First-principles data

TlCdBr3 (Cmcm, No. 63); r²SCAN+rVV10; ΔHf -1.0 eV atom⁻¹
2H-NbSe2 (P63/mmc); vdW-DF-cx; crystal density 6.41 g/cm^3; formation energy ΔEcp relative to the most competing phases 13 meV/atom; density of states at the Fermi level 0.99 per eV per atom [lab value: density = 6.3 g/cm³ (hexagonal, 298 K)]
NbVBr2Cl4 (C2, No. 5); r²SCAN+U+rVV10; cell volume per atom 25 A^3/atom
TlFeCrF6 (P4_2/mmc, No. 131); r²SCAN+U; crystal density 5.41 g/cm^3
NaSnBi (P6_3mc, No. 186); r²SCAN; cell volume per atom 33 A^3/atom
UO2 (Cmc21); r²SCAN+U (remark: the magnetic order is undecided); magnetic moment per atom 0.7 μB/atom
Lu2In (Pnma, No. 62); r²SCAN; shear modulus 24 GPa; E-modulus 64 GPa
FeH2 (I4/mmm, No. 139); r²SCAN; calculated energy band gap 0.3 eV
La2O2Te (P-3m1, No. 164), NM calculation; r²SCAN; cell volume per atom 23 A^3/atom [lab value: La2O2Te (I4/mmm): volume = 22.26 Å³/atom (diffraction)]
YRh2Si2 (I4/mmm, No. 139); PBE; cell volume per atom 16 A^3/atom
BaPbF6 (R-3m, No. 166); PBE0; calculated energy band gap 6.3 eV
CaY2Ni2 (P63/mmc); r²SCAN+rVV10; ΔHf -0.2 eV atom⁻¹
CdIn2Se4 (I-42m); r²SCAN+rVV10; ΔE for loss of solid elemental Se 0.91 eV per Se atom; mass of selenium liberated in step 1 relative to initial sample mass 12.0 %
changchengite (BiIrS); r²SCAN+D3; crystal density 12.34 g/cm^3; formation energy ΔEcp relative to the most competing phases -54 meV/atom [lab value: density = 12.41 g/cm³ (pyrite type, 298 K, ordered, X-ray density)]
NaAsTe2 (C2/c, No. 15); r²SCAN; calculated energy band gap 0.8 eV
ScMgPt2 (P4/mmm, No. 123); r²SCAN; ΔHf -1.1 eV atom⁻¹
CsLi2TaS4 (Ama2, No. 40), gap: HSE06; the Bethe-Salpeter equation (on r²SCAN's bands, from HSE06's gap); excitation energy of the lowest bright exciton (using the HSE06 band gap) 2.57 eV
TaRe2B6 (Cmcm, No. 63); r²SCAN; ΔHf -0.4 eV atom⁻¹
ThGeN3 (P21/c); r²SCAN; cell volume per atom 13 A^3/atom
Cs2BiCl5 (Cmcm, No. 63); r²SCAN+rVV10; magnetic moment per atom 0.0 μB/atom
(N2O)(Br2) (P2_1, No. 4); r²SCAN+rVV10; calculated energy band gap 2.2 eV
Cu3Mo2O8(OH)2 (P-1, No. 2); r²SCAN; crystal density 4.36 g/cm^3; formation energy ΔEcp relative to the most competing phases -4 meV/atom; cohesive energy Ec 4.74 eV atom⁻¹ [lab value: Cu3Mo2O8(OH)2 (lindgrenite, P21/c): density = 4.31 g/cm³ (single crystal, calculated from unit cell, X-ray)]
NaWF7 (Cm, No. 8); r²SCAN; calculated energy band gap 4.8 eV
K2FeO4 (C2/m, No. 12); r²SCAN; crystal density 2.85 g/cm^3; cohesive energy Ec 4.08 eV atom⁻¹ [lab value: K2FeO4 (Pnma): density = 2.829 g/cm³]
Cs3Co2I9 (P6_3/mmc, No. 194), NM calculation; r²SCAN+rVV10; cell volume per atom 38 A^3/atom
CaMgO2 (Fd-3m, No. 227); r²SCAN+U; magnetic moment per atom 0.0 μB/atom
AuCd (P63/mmc); r²SCAN; ΔHf -0.1 eV atom⁻¹ [lab value: AuCd (phase not stated): formation enthalpy = -9.28 kcal/mol (298.15 K)]
CeRhBi (Pnma); PBE; magnetic moment per atom 0.0 μB/atom
Ca3N2 (C2/m, No. 12); r²SCAN; calculated Eg (direct) 1.99 eV [lab value: Ca3N2 (α, anti-bixbyite, Ia-3): band gap = 1.55 eV]
Li2Mg5B4N8 (I222, No. 23); r²SCAN; cell volume per atom 14 A^3/atom
rhombohedral perovskite LaGaO3; an optimally tuned hybrid with spin-orbit coupling; calculated energy band gap 6.1 eV [lab value: LaGaO3 (orthorhombic perovskite, Pnma): band gap = 4.4 eV]
NaTaO2(OH)2 (Fdd2, No. 43); r²SCAN+rVV10; incompressibility 118 GPa